{"compound": "rhombohedral silver antimony ditelluride", "method": "DFT (LDA)", "remark": "doubtful", "density of states N(E) averaged over approximately EF ± 0.2 eV [states/eV per atom]": 0.273}
{"compound": "TiSiC2", "space_group": "P-4m2", "method": "DFT-PBEsol", "harmonic average of the effective mass of holes over crystal directions [m_e]": 1.192, "isotropic shear modulus μ (Hill approximation) [GPa]": 57.15, "polycrystalline Young's modulus (Hill) [GPa]": 155.9, "elastic constant C11 [GPa]": 360.1, "elastic constant C12 [GPa]": 67.40}
{"compound": "tin monoarsenide", "space_group": "I4mm", "method": "LDA (VWN)", "density of states N(E) averaged over approximately EF ± 0.2 eV [states/eV per atom]": 0.273, "Fermi velocity averaged over the Fermi surface [10⁵ m/s]": 13.12}
{"compound": "NaAg2 intermetallic", "space_group": "Fd-3m", "system": "(001) biaxial strain, ε∥ = +1.5%, ε⊥ = 0", "method": "DFT-PBEsol", "ρab (phonon-limited, 300 K) [uOhm cm]": 5.790, "phonon-limited resistivity along the c axis at 300 K [uOhm cm]": 5.802, "λep": 0.196, "300 K electron mean free path [nm]": 24.83}
{"compound": "Ruddlesden-Popper caesium tetrachlorocadmate", "method": "rSCAN", "remark": "doubtful: it includes the strain energy of another functional's geometry", "formation energy from the elements [eV per atom]": -1.91, "lab value": "formation enthalpy -1326 kJ/mol (powder, 298.1 K, solution calorimetry)"}
{"compound": "rock-salt CdS", "space_group": "Fm-3m", "method": "MACE-MPA-0+D3(BJ) (machine-learned potential)", "total energy per atom referenced to the wurtzite (B4) structure [meV per atom]": 49.35}
{"compound": "Mo3Au intermetallic", "space_group": "Fm-3m", "method": "DFT-PBE", "cell volume per atom [Å³ per atom]": 16.4}
{"compound": "wurtzite BP", "space_group": "P63mc", "system": "at 1.5 GPa", "method": "DFT-PBEsol", "volume change [%]": -0.867}